crystal, symmetry, system, measured, functional, result
VPt14Ni, P4/mmm, "neutral H interstitial, 32-atom cell", -, PBEsol, N(E) within ~0.4 eV of EF 1.252 states/eV per atom; DOS spin polarization near EF -3.42 %
trigonal Cu1 Pt2, "P3m1, No. 156", "Cu-site Mn (Mn(Cu)) (next to 3 Cu and 9 Pt), 1 out of 12", -, r²SCAN, N(E) within ~0.4 eV of EF 0.749 states/eV per atom; DOS spin polarization near EF 0.06 %; total spin moment ms of the cell 4.507 μ_B; maximum site-projected spin moment 4.202 μ_B
Cu2Sb-type MnAlGe, "P4/nmm, No. 129", -, "ordered moment = 1.4 μB (powder, for Mn, neutron diffraction)", PBEsol+SOC, N(E) within ~0.4 eV of EF 0.508 states/eV per atom; maximum site-projected spin moment 2.107 μ_B; maximum absolute site-resolved orbital moment m_orb 0.024 μ_B
hexagonal Al1 Ga1 La1, "P63/mmc, No. 194", -, -, LDA, N(E) within ~0.4 eV of EF 0.671 states/eV per atom